Formula, Space group, measured, Method, r2SCAN gap with SOC [eV]
Ta2OTe4Br10, P-1, -, r2SCAN + spin-orbit coupling, 0.98
C13H17Cl2NO, "P21, No. 4", -, r2SCAN + spin-orbit coupling, 4.15
Sr2Ag2TeSeF2, "P4mm, No. 99", -, r2SCAN + spin-orbit coupling, 1.35
CaAg2TiF8, "P2/m, No. 10", -, r2SCAN + spin-orbit coupling, 1.86
Na2SrCeTe4, "P2/m, No. 10", -, r2SCAN + spin-orbit coupling, 0.38
ZrTi2Ni4Sb4, "I-42m, No. 121", -, r2SCAN + spin-orbit coupling, 0.81
orthorhombic antiperovskite Ca3GeO, "Pnma, No. 62", "Ca3GeO (Imma): optical gap 0.8 eV (from a Tauc plot for a direct gap, at room temperature, by diffuse reflectance, on a pressed powder)", r2SCAN + spin-orbit coupling, 0.38
K2(NH3)H2, "Cm, No. 8", -, r2SCAN + spin-orbit coupling, 3.83
Zn2Ta2O7, C2/m, -, r2SCAN + spin-orbit coupling, 3.91
Na2ZnBr4, "Pnma, No. 62", -, r2SCAN + spin-orbit coupling, 4.36
Na4Sr2SiP4, Cc, -, r2SCAN + spin-orbit coupling, 1.27
Pb3As2Te6, "R-3m, No. 166", -, r2SCAN + spin-orbit coupling, 0.07
C6H6ClO2PSn, "P-1, No. 2", -, r2SCAN + spin-orbit coupling, 3.86
TaI2Cl2, "Immm, No. 71", -, r2SCAN + spin-orbit coupling, 1.30
Rb6U2Mo4O21, "P-1, No. 2", -, r2SCAN + spin-orbit coupling, 2.17
FrCaH3, "Pm-3m, No. 221", -, r2SCAN + spin-orbit coupling, 3.21
LaCuO3, "Pbcm, No. 57", -, r2SCAN + spin-orbit coupling, 1.19
C2H8ONI, P-1, -, r2SCAN + spin-orbit coupling, 4.53
Ge4SiSe6, Cc, -, r2SCAN + spin-orbit coupling, 1.28
Tl2HgF8, "C2/m, No. 12", -, r2SCAN + spin-orbit coupling, 1.38
C18H12N2O4Zn, P-1, -, r2SCAN + spin-orbit coupling, 2.78
SrHg2CdF8, "I-4m2, No. 119", -, r2SCAN + spin-orbit coupling, 2.49
CaAgSeF, "P4/nmm, No. 129", -, r2SCAN + spin-orbit coupling, 1.48
BaCaPBr, "R3m, No. 160", -, r2SCAN + spin-orbit coupling, 1.63
Ba2AlS4, P-1, -, r2SCAN + spin-orbit coupling, 2.13
KLiPdF6, "P312, No. 149", -, r2SCAN + spin-orbit coupling, 2.76
RhGeS3, "C2/m, No. 12", -, r2SCAN + spin-orbit coupling, 0.45
MgTi2O5, P21, MgTi2O5 (Cmcm): band gap 3.6 eV (298 K), r2SCAN + spin-orbit coupling, 3.40
TlC6OF5, "P-1, No. 2", -, r2SCAN + spin-orbit coupling, 2.73
SrVOF5, Pbcm, -, r2SCAN + spin-orbit coupling, 3.37
Na2AgAs, Cmcm, -, r2SCAN + spin-orbit coupling, 1.01
arsenopyrite-type RhP2, "P21/c, No. 14", "optical gap 1.0 eV (powder, 298 K, approximate, diffuse reflectance)", r2SCAN + spin-orbit coupling, 0.45